Calculated properties

Ge2SiC in R3m, rhombohedral (at 3 gigapascals) was studied in AM05, where its calculated VBM–CBM gap equals 0.00 eV. In experiments on In0.5Ga0.5N (alloy, wurtzite, P63mc), the band gap is 1.75 eV (film, 295 K, optical absorption). Within r²SCAN+rVV10, ordered In0.5Ga0.5N in R3m, rhombohedral (at 1 gigapascals) is found to have a calculated VBM–CBM gap of 0.52 eV. GeTiCSn in Pmm2, orthorhombic ((001) in-plane biaxial strain of -1%) was studied in DFT-LDA, where its calculated VBM–CBM gap equals 0.00 eV. Measurements on ZnTe (F-43m) find a band gap of 2.26 eV. Within HSE06@PBE, ZnTe in F-43m, cubic is found to have a calculated VBM–CBM gap of 1.90 eV. Within PBE+D3, ordered GaAs0.8Sb0.2 in Imm2, orthorhombic ((010) in-plane biaxial strain of +0.5%) is found to have a calculated VBM–CBM gap of 0.20 eV. HfTi2 in C2/m (-2.4% uniaxial strain along [001]) was studied in DFT (PBE), where its calculated VBM–CBM gap equals 0.00 eV. Within WC, Pd7Ga3 in C2/m (-3% biaxial strain in the (001) plane) is found to have a calculated VBM–CBM gap of 0.00 eV. Within rVV10, SnSiTe in P4/nmm, tetragonal ((001) in-plane biaxial strain of +1.6%) is found to have a calculated VBM–CBM gap of 0.00 eV. Within B3LYP, ScY2AlO6 in R3 is found to have a calculated VBM–CBM gap of 6.70 eV. Within DFT (PBEsol), a sheet of GeSb2Se2Te2 is found to have a calculated VBM–CBM gap of 0.59 eV. Within DFT (PBE), HfP2S6 in Fdd2, orthorhombic ((001) in-plane biaxial strain of +1%) is found to have a calculated VBM–CBM gap of 2.32 eV. K2AgI3 in P-3m1, trigonal was studied in PBE0, where its calculated VBM–CBM gap equals 4.05 eV.